In the lab, BaSnO3 (Pm-3m) shows a volume of 13.87 Å³/atom (diffraction). Calculations on cubic BaSnO3 with DFT (PBEsol) yield a volume of 14 Å³/atom.

As measured, CeFe4P12 (Im-3) has a band gap of 0.15 eV (optical spectroscopy). Calculations on filled skutterudite CeFe4P12 (space group Im-3) with PBE+U yield a theoretical least direct gap of 0.41 eV.

As measured, GaAs (F-43m) has a = 5.65 Å (unstrained). With HSEsol, we obtain for zinc-blende GaAs (space group F-43m) a lattice constant a of 5.629 Å.

With r²SCAN+D3, we obtain for rhombohedral Ba3Cr2O8 (space group R-3m, #166) a theoretical band gap of 0.2 eV.

As measured, DyVO4 (I41/amd) has a = 7.135, c = 6.288 Å (diffraction). Calculations on zircon-type DyVO4 with r2SCAN meta-GGA yield a lattice constant a of 7.123 Å and a lattice constant c of 6.276 Å.

With DD-r²SCANH with spin-orbit coupling, we obtain for NaBa2Cu3S5 (space group C2/m) (on the r2SCAN structure) a theoretical least direct gap of 2.29 eV.

Experiment gives Cd3As2 (I41/acd) a formation enthalpy of -42 kJ/mol (tetragonal). Calculations on alpha-Cd3As2 (space group I4_1/acd, #142) with revPBE yield a formation energy of -0.1 eV/atom.

Experiment gives WOF4 (monoclinic, C2/m) a formation enthalpy of -1445 kJ/mol. Calculations on triclinic WOF4 (space group P-1, #2) with BLYP (remark: it relaxed far from the starting structure) yield a formation energy of -2.7 eV/atom.